{"compound": "Ba3ZnSi3", "space_group": "Imm2", "method": "r2SCAN", "volume [Å³ per atom]": 29.7}
{"compound": "Sr2CoWO6", "space_group": "P2_1/c", "method": "r²SCAN+U", "volume [Å³ per atom]": 12.5, "measured": "volume = 12.39 Å³/atom (diffraction)"}
{"compound": "CaCo12B6", "space_group": "R-3m", "system": "nonmagnetic calculation", "method": "r2SCAN", "volume [Å³ per atom]": 9.6}
{"compound": "MgS2O7", "space_group": "P-1", "method": "r2SCAN", "volume [Å³ per atom]": 13.5}
{"compound": "Na2Sb4O7", "space_group": "C2/c", "method": "r2SCAN", "volume [Å³ per atom]": 18.3, "measured": "volume = 17.61 Å³/atom (diffraction)"}
{"compound": "MnFeGa2", "space_group": "P4/mmm", "method": "r2SCAN", "volume [Å³ per atom]": 13.4}
{"compound": "Mn5SiC", "space_group": "Cmcm", "method": "r2SCAN", "volume [Å³ per atom]": 11.2, "measured": "Mn5SiC (Cmc21): volume = 11.16 Å³/atom (diffraction)"}
{"compound": "BaSn2Cl6", "space_group": "C2/m", "method": "r²SCAN+rVV10", "volume [Å³ per atom]": 29.8}
{"compound": "MnFe8", "space_group": "I4/mmm", "method": "r2SCAN", "volume [Å³ per atom]": 11.9}
{"compound": "Sr3Pd4As4", "space_group": "Pmmm", "method": "r2SCAN", "volume [Å³ per atom]": 21.7}
{"compound": "KEu2Cl7", "space_group": "P21/c", "method": "HSE06", "volume [Å³ per atom]": 30.5}
{"compound": "Ca2(CN2)I2", "space_group": "C2/m", "method": "r²SCAN+rVV10", "volume [Å³ per atom]": 25.3}
{"compound": "CuCdAlTe3", "space_group": "Cm", "method": "r²SCAN+rVV10", "volume [Å³ per atom]": 29.4}
{"compound": "Ca2InSbO6", "space_group": "R3", "method": "r2SCAN", "volume [Å³ per atom]": 12.8}
{"compound": "PrVO3", "space_group": "P2_1/c", "method": "r²SCAN+U", "volume [Å³ per atom]": 12.0, "measured": "PrVO3 (Pm-3m): volume = 11.77 Å³/atom (diffraction)"}
{"compound": "Sc3GeSe2", "space_group": "Immm", "method": "r2SCAN", "volume [Å³ per atom]": 20.7}
{"compound": "hauerite (MnS2)", "space_group": "Pa-3", "method": "r2SCAN", "volume [Å³ per atom]": 18.5, "measured": "volume = 18.76 Å³/atom (diffraction)"}
{"compound": "SrCl2F8", "space_group": "I422", "method": "r²SCAN+rVV10", "volume [Å³ per atom]": 15.5}
{"compound": "orthorhombic SrZrO3", "space_group": "Pnma", "method": "SCAN", "volume [Å³ per atom]": 13.8, "measured": "volume = 13.79 Å³/atom (diffraction)"}
{"compound": "CaGaAs", "space_group": "Pnma", "method": "r2SCAN", "volume [Å³ per atom]": 23.4}
{"compound": "Ag2Ga2Se3S", "space_group": "C2", "method": "HSE06", "volume [Å³ per atom]": 24.2}
{"compound": "CeMn2SnO6", "space_group": "R3", "method": "r²SCAN+U", "volume [Å³ per atom]": 12.8}
{"compound": "Ca2Cu2Sn", "space_group": "C2/c", "method": "r2SCAN", "volume [Å³ per atom]": 21.8}
{"compound": "HfZr3Se6", "space_group": "C2/m", "method": "r²SCAN+rVV10", "volume [Å³ per atom]": 22.7}